DFT results

When TiNbMoAl (space group P4mm) is calculated with PBEsol, the average volume per atom is 16.0 Å³/atom. When BiSrK (space group F-43m) is calculated with rSCAN, the average volume per atom is 45.0 Å³/atom. When Al₂Pt₂VTa (space group P-4m2) is calculated with SCAN, the average volume per atom is 17.1 Å³/atom. We ran r2SCAN+D4 on BaCd3Te4 (space group P4/mmm) and found that its average volume per atom is 32.4 Å³/atom. When PdNa₂F₆ (space group P-3m1) is calculated with HSE06, the average volume per atom is 12.7 Å³/atom. We ran LDA on KAuTe (space group P63/mmc) and found that its average volume per atom is 29.1 Å³/atom. When it is measured, the volume is 30.36 Å³/atom (diffraction). We ran PET-OMAD-S (machine-learned potential) on hexagonal SnPt and found that its average volume per atom is 20.0 Å³/atom. In experiments on it, the volume is 19.91 Å³/atom (diffraction). When Sr3BrCl5 (space group Amm2) is calculated with r²SCAN, the average volume per atom is 27.3 Å³/atom. When CdPb₆STe₆ (space group R3m) (-0.75% equibiaxial strain in (0001)) is calculated with PBEsol, the average volume per atom is 31.0 Å³/atom. When PtTa₃Hf₂ (space group R-3m) is calculated with PBEsol, the average volume per atom is 18.7 Å³/atom. When PtAlSn (space group F-43m) is calculated with OFR2, the average volume per atom is 19.4 Å³/atom. We ran SCAN+rVV10 on ordered Cd₀.₂₅Hg₀.₇₅S (space group R3m) (at 0.5 gigapascals) and found that its average volume per atom is 25.2 Å³/atom. When hafnium diantimonide (space group P4/nmm) is calculated with MS1, the average volume per atom is 23.7 Å³/atom. In experiments on HfSb2 (Pnnm), the volume is 24.00 Å³/atom (diffraction). We ran r²SCAN on TiWVC3 (space group P3m1) (-0.5% biaxial strain in the (10-10) plane) and found that its average volume per atom is 9.7 Å³/atom. When Hg₃Cd₂S₃Se₂ (space group Imm2) (+2.4% equibiaxial strain in (001)) is calculated with HSE12s, the average volume per atom is 27.4 Å³/atom. We ran PBEsol on AgCs₅O₂Te (space group P4/mmm) and found that its average volume per atom is 37.6 Å³/atom.